| Formula | Symmetry | Functional | Formation energy from the elements [eV atom⁻¹] | lab value |
|---|---|---|---|---|
| VAl2O5 | C2/c | r2SCAN meta-GGA | -3.03 | - |
| Sn7Pt2Bi2Lu10Ge3O42 | P-3m1 | r2SCAN meta-GGA | -2.49 | - |
| TaSmO4 | Cmc2_1 | r2SCAN meta-GGA | -3.47 | - |
| InSb4Te7 | P-3m1 | r²SCAN+rVV10 | -0.17 | - |
| Hg2TiO4 | Fddd | r²SCAN+U | -1.62 | - |
| MgZrH4 | P4/mmm | r2SCAN meta-GGA | -0.41 | - |
| VCr3O6 | R32 | r²SCAN+U+rVV10 | -2.42 | - |
| BaW2O6 | C2/m | r²SCAN+U | -2.47 | - |
| ilmenite-type LiTaO3 | R-3 | r2SCAN meta-GGA | -2.89 | LiTaO3 (rhombohedral, R3c): formation enthalpy -1416 kJ/mol (powder, 298 K, oxide melt solution calorimetry with thermochemical cycle) |
| MnV3Cl8 | P-3m1 | r²SCAN+U+rVV10 | -1.62 | - |
| Ga6Zn8Cu3Y2 | R-3m | DFT (PBEsol) | -0.29 | - |
| NiF2 | Pbcn | HSE06 hybrid DFT | -2.47 | NiF2 (P42/mnm): formation enthalpy -157.2 kcal/mol (298 K) |
| ScNiO3 | R3 | r²SCAN+U | -2.39 | - |
| BePtSi | Pnma | r2SCAN meta-GGA | -0.44 | - |
| HfSn4Ta3S8 | P63/mmc | r²SCAN+rVV10 | -1.01 | - |
| Tl2TiW2Se6 | P-62m | r²SCAN+rVV10 | -0.67 | - |